First-principles data

Compound	Symmetry	Method	Cell volume per atom [Å3/atom]	experiment
Bi$_{2}$GeI$_{2}$	R$\bar{3}$m, #166	r2SCAN+rVV10	36.9	-
AlSbO$_{4}$ (aluminium antimonate)	Cmmm, #65	HSE	10.2	-
HgTaO$_{3}$	C2/m, #12	HSE	17.9	-
NbSb$_{2}$ (niobium diantimonide)	C2/m, #12	r²SCAN	22.9	volume = 22.25 Å³/atom (130 K, diffraction)
GeBr$_{5}$Cl	P1, #1	rev-vdW-DF2	33.7	-
MgIn2Si2O8	P21/c	r²SCAN	12.1	-
BaGa$_{2}$PH$_{2}$	C2/m, #12	r²SCAN	18.9	-
ZrTi$_{2}$O$_{2}$	Cmmm, #65	r²SCAN	12.2	-
AgWO$_{3}$(OH)·H$_{2}$O	P2$_{1}$, #4	r2SCAN+rVV10	9.8	-
ThSe (thorium monoselenide)	Fm$\bar{3}$m, #225	GGA-PBEsol	25.3	volume = 25.35 Å³/atom (diffraction)
NbRe2	P-3m1	r²SCAN	15.7	-
LiTiRuGe	F-43m	r²SCAN	13.7	-
K$_{2}$W$_{4}$O$_{13}$ (dipotassium tetratungstate)	P6, #168	LDA	14.0	-
SrAu2Ga5	P4mm	r²SCAN	20.2	-
HgNbO$_{3}$	P$\bar{3}$1m, #162	r2SCAN+D4	18.1	-
Zr$_{7}$B$_{10}$N$_{2}$	R$\bar{3}$m, #166	r²SCAN	10.7	-
CsBa2I4Cl	I4/mcm	r2SCAN+rVV10	41.7	-
Sc$_{2}$CoIn	P4/mmm, #123	r²SCAN	19.1	-
TiNb2O7	Cm	r²SCAN	13.3	-
PdBrF	P3m1	r2SCAN+rVV10	19.9	-
SrCu$_{2}$As$_{2}$	I4/mmm, #139	r²SCAN	19.2	-
RbTlO$_{2}$	R$\bar{3}$m, #166	HSE	16.7	-
BaPtSe$_{6}$	R$\bar{3}$, #148	GGA-PBE	26.3	-
BaPdSb	P6$_{3}$/mmc, #194	r²SCAN	30.2	-
NaPd3SnSi	Imm2	r²SCAN	18.4	-
matlockite-type strontium bromide fluoride	P4/nmm, #129	r²SCAN	22.0	-
Bi$_{2}$Pd$_{2}$Te$_{5}$	P$\bar{3}$m1, #164	r²SCAN	27.3	-
Ca5MgW2O12	R3	r²SCAN	12.6	-
SnS	Pnma	HSE06+D3	23.2	volume = 24.31 Å³/atom (diffraction)
Cd$_{5}$Te$_{4}$I$_{2}$	P$\bar{4}$m2, #115	optB86b-vdW	36.8	-
TaMoSe$_{4}$	P$\bar{6}$m2, #187	optB86b-vdW	21.3	-
Ba$_{2}$AlNbO$_{6}$ (barium aluminum niobate)	Fm$\bar{3}$m, #225	r²SCAN	12.7	-